With GGA-PBEsol, we obtain for the CuAl2-type Ta2Ni(100) surface [I4/mcm] (thickness t = 9.2 Å) a DOS near EF (about ±0.2 eV) of 1.088 states/eV per atom.
Calculations on the Ti3Zn2N(001) surface [P4132] (thickness t = 8.4 Å) with GGA-PBEsol yield a calculated energy gap of 0.00 eV.
Measurements on EuMg2Sb2 (P-3m1) find a = 4.695, c = 7.724 Å (diffraction). With GGA-PBEsol, we obtain for EuMg2Sb2 [P-3m1] an a of 4.669 angstrom and a lattice parameter c of 7.503 angstrom.
Calculations on VPd6Cu2 [C2/m] with SevenNet-l3i5 (machine-learned potential) yield a volume of 14.4 Å3/atom.
Calculations on Zn_Ag (5-fold site) in La2Ag3InAl4 [P-4m2] (substituted fraction x = 1/12) with HSE yield a ΔE_sub of -0.25 eV.
Calculations on La substituting for Ba (11-fold site) in Ba2SrIn [P1] (1 in 16) with PET-MAD-S 1.6 (machine-learned potential) yield a ΔE_sub of 0.21 eV.
Calculations on a (100)-oriented slab of Mg3Hf2TiN6 (roughly 13 angstroms thick, using the ordered phase's crystallographic axes, outermost magnesium atoms replaced by manganese) with HSE (remark: doubtful) yield a vacuum work function of 3.42 eV.
With r²SCAN+D3(BJ)+SOC, we obtain for Hf3PAs [Cmcm] a DOS near EF (about ±0.4 eV) of 0.454 states/eV per atom.
Calculations on Sc2CrC2 [C2/m] with HSE yield a DOS near EF (about ±0.4 eV) of 0.410 states/eV per atom.
Calculations on Ag_Ca in calcium thiosilicate [Fddd] (substituted fraction x = 1/8) with DFT-LDA (remark: doubtful: it includes the strain energy of another functional's geometry) yield a ΔE_sub of 5.22 eV.
With GGA-PBEsol, we obtain for Mg3Zn2Cd4Se9 [Cm] a hole eff. mass (directional harmonic avg.) of 0.254 m_0 and a ΔE_mix vs. P3m1 MgCd2Se3 and P3m1 MgZn2Se3 of -0.502 meV atom⁻¹.
With GGA-PBEsol, we obtain for Au substituting for Co (site 3 of 5) in Ru3Rh2Co5 [P3m1] (20% Au) (remark: doubtful: two programs disagree under PBEsol) a DOS near EF (about ±0.4 eV) of 1.200 states/eV per atom and a total spin magnetic moment of the cell of 5.465 μ_B.